1. SiGe (space group Imm2): GFN1-xTB (tight binding) atomic volume 23.1 Å^3/atom
2. chalcopyrite silver aluminium diselenide, (110)-plane biaxial strain: -1.5%: HSE06@PBE computed band gap E_g 2.15 eV; vs experiment: unstrained AgAlSe2 (I-42d): band gap 2.7 eV (powder, diffuse reflectance)
3. TiMoN2 (titanium molybdenum nitride) (space group P-6): PET-OMat-S (machine-learned potential) G_H 132.1 GPa, VRH Young's modulus 340.2 GPa, elastic modulus C11 432.5 GPa, elastic modulus C12 211.9 GPa, elastic modulus C13 141.1 GPa, elastic modulus C33 549.0 GPa
4. ScSr2TaO6 (scandium strontium tantalum oxide) (space group Pmm2): r2SCAN+rVV10 (remark: doubtful: it includes the strain energy of another functional's geometry) ΔH_f -3.52 eV per atom
5. Ta4Nb3C7 (space group R3m): PET-OMat-S (machine-learned potential) bulk modulus B 302 GPa
6. PbSi2CGe2 (space group P3m1): PBE lowest zone-center optical phonon frequency (negative if imaginary) 57.54 1/cm
7. TaRuCoAl (space group P4mm), -0.75% biaxial strain in the (001) plane: PBEsol unit cell dimension a 3.044 angstrom, unit cell dimension c 5.827 angstrom, calculated density 11.32 g/cm3, average nearest-neighbor distance ⟨d_NN⟩ 2.577 angstrom, shortest Co–neighbor distance in the first coordination shell 2.567 angstrom, distance from Co to its farthest first-shell neighbor 3.044 angstrom
8. intermetallic AgAl3 (space group P4/mmm), keeping the CuAl3 lattice: PET-OMat-S (machine-learned potential) lowest zone-center optical phonon frequency (negative if imaginary) 106.0 1/cm
9. L12 Zn3Ti (space group Pm-3m): PET-OMat-S (machine-learned potential) (remark: without LO-TO splitting) highest-frequency Γ mode without LO–TO splitting 251 1/cm
10. ZnNi2O4 (zinc nickel oxide) (space group Fd-3m), in the ferromagnetic phase: PBEsol magnetization M 0.28 Bohr magnetons per atom
11. CsCl-type TiRu: LDA+SOC near-Fermi-level density of states (DOS, window half-width ≈ 0.2 eV) 0.262 states/eV per atom, avg. Fermi velocity v_F 7.094 10⁵ m/s
12. KLiTa2O6 (space group R3), at 9 GPa: PBEsol (remark: doubtful) directionally averaged hole effective mass (harmonic mean) 1.899 m_e